ordered Y2Se1.5S0.5Te [C2] | PBEsol | formation energy from the elements: -1.77 eV atom⁻¹
Be2ZnCd3Te6 [P1] | HISS | B0: 50 GPa
H2KN [P21/m] | PET-OMat-S (machine-learned potential) | average volume per atom: 13.9 A^3/atom [lab value: volume 13.86 Å³/atom (diffraction)]
ScZrNi4Al2 [P-6m2] | SG4 | DOS near EF (about ±0.2 eV): 0.750 states/eV per atom
SnTaZr [P4/nmm] | r2SCAN | out-of-plane (c-axis) ρλ product: 30.71 10⁻¹⁶ Ω m²
rock-salt SrO [Fm-3m], -2.4% uniaxial strain along [111] | LDA | lowest zone-center optical phonon frequency (negative if imaginary): 220.4 1/cm | average ε∞: 3.882 | mean long-wavelength refractive index: 1.970 | optical anisotropy Δn (ne − no): -0.010 [lab value: unstrained SrO (Fm-3m): refractive index 1.87 (average index); unstrained SrO (rock-salt, Fm-3m): electronic permittivity 3.2]
As4B3Ga [R3m], P = 10 GPa | r2SCAN | lowest zone-center optical phonon frequency (negative if imaginary): 66.28 1/cm
ZrSiC2 [P3m1], at 10 GPa | PBEsol (remark: without LO-TO splitting) | maximum zone-center phonon frequency (no LO-TO splitting): 813 1/cm